Ag2Cu3Al3 (No. 155) by PET-OMAD-S (machine-learned potential) (remark: doubtful: the cell is unstable against strain in DFT) => elastic constant C11 120.9 GPa, elastic constant C12 132.8 GPa, elastic constant C13 91.64 GPa, elastic constant C33 140.1 GPa, elastic constant C44 28.10 GPa
SrCu2Te2 (No. 139) by HSE12s+SOC (remark: doubtful: the cell is unstable against strain in DFT) => Hill-averaged shear modulus GH 10.91 GPa, polycrystalline Young's modulus (Hill) 30.38 GPa, elastic constant C11 95.60 GPa, elastic constant C12 11.30 GPa, elastic constant C13 29.14 GPa, elastic constant C33 91.88 GPa
TiAg (No. 51) by DFT-r2SCAN (remark: without LO-TO splitting) => ω_max(Γ) 220 cm^-1
Na2LiInBrCl5 (P1) by DFT-PBEsol => direction-averaged optical dielectric constant 2.807, mean long-wavelength refractive index 1.675
PbSc2RuO6 (R3), +2% biaxial strain in the (0001) plane by DFT (LDA) => density of states within about 0.2 eV of the Fermi energy 0.493 states/eV per atom, DOS spin polarization near EF -91.99 %, highest spin magnetic moment among all atomic sites 1.373 μ_B
Sr2SSe (P4/mmm) by DFT-HSE06 => calculated smallest direct gap 3.262 eV
Pb4CdSTe4 (R-3m) by CHGNet 0.3.0 (machine-learned potential) => lowest q = 0 optical phonon frequency ν_opt (minus sign if imaginary) 13.63 cm^-1
Li3N (Pm-3m), +1.5% uniaxial strain along [001] by DFT-PBEsol => volume 14.5 Å³ per atom [observed: unstrained Li3N (P6/mmm): volume = 11.36 Å³/atom (diffraction)]
Rh2CuGe (Fm-3m) by DFT-PBEsol => elastic constant C44 98.26 GPa, ν (Hill average) 0.345, longitudinal wave velocity of the polycrystalline aggregate 5.548 km/s, isotropic aggregate VS 2.700 km/s, Debye temperature ΘD from the average sound velocity 384.9 K
Hf2ZrWN4 (No. 156) by DFT-PBEsol => E_f -1.39 eV per atom
In2AlBP4 (No. 38) by DFT-r2SCAN => a-axis length 3.835 angstrom, unit-cell parameter b 7.668 angstrom, cell length c 11.15 angstrom, density 3.962 g/cm³, nearest-neighbor distance averaged over all atoms 2.236 angstrom
γ-copper(I) bromide (No. 216) by DFT-PBEsol => E_f -0.34 eV per atom [observed: formation enthalpy = -104.6 kJ/mol (sphalerite)]
BaTiRuAs2 (No. 119) by mBEEF => calculated Eg 0.00 eV
AgCu4In (No. 216) by DFT-PBEsol => lowest q = 0 optical phonon frequency ν_opt (minus sign if imaginary) 83.60 cm^-1, EPC constant λ 0.326, conduction-electron mean free path at room temperature 12.78 nm
BaAgZn2Ga (Imm2), at 1 GPa by DFT-HSE06 => calculated Eg 0.00 eV
RuSe2 (Pa-3) by DFT-r2SCAN => Hill-averaged shear modulus GH 103.2 GPa, polycrystalline Young's modulus (Hill) 251.8 GPa, elastic constant C11 335.2 GPa, elastic constant C12 56.97 GPa, elastic constant C44 84.42 GPa, ν (Hill average) 0.220
Li2SnSSe2 (No. 44) by DFT-r2SCAN => hole conductivity effective mass (directional harmonic mean) 0.947 m_e
LaSc2AlN4 (No. 160) by PET-OMAD-S (machine-learned potential) => lowest q = 0 optical phonon frequency ν_opt (minus sign if imaginary) 25.76 cm^-1
Ca2CuS3 (No. 71) by HSE12 => calculated Eg 0.00 eV
MgPtSi (No. 216) by DFT (LDA) => bulk modulus B0 125 GPa
ordered Cd0.75Hg0.25Te (No. 38) by DFT-PBEsol => density 6.004 g/cm³, nearest-neighbor distance averaged over all atoms 2.791 angstrom, a-axis length 4.612 angstrom, unit-cell parameter b 11.19 angstrom, cell length c 11.23 angstrom, mean bond length at the Cd site for 4-fold coordination 2.820 angstrom
ordered BaTeSe0.5S1.5 (No. 42) by DFT-r2SCAN (remark: doubtful: the cell and its end members may not have kept one structure) => mixing enthalpy with respect to P4mm BaTeSe2 and P4mm BaTeS2 7.533 meV per atom
LiSi2P3 (Imm2), +0.75% shear strain between [001] and [100] by SevenNet-l3i5 (machine-learned potential) => lowest q = 0 optical phonon frequency ν_opt (minus sign if imaginary) 99.38 cm^-1
AgTl2GaF6 (No. 164) by DFT-r2SCAN => a-axis length 5.919 angstrom, cell length c 6.043 angstrom, density 6.342 g/cm³, nearest-neighbor distance averaged over all atoms 2.145 angstrom